With r2SCAN+rVV10, we obtain for Br3CuRb (Pm-3m, no. 221) a bulk modulus B0 of 39 GPa.
With r2SCAN+rVV10, we obtain for BiBrCdSe2 (C2/m, no. 12) an atomic volume of 27 Å³ per atom. Experimentally, BiBrCdSe2 (Pnma) has a volume of 27.14 Å³/atom (293 K, diffraction).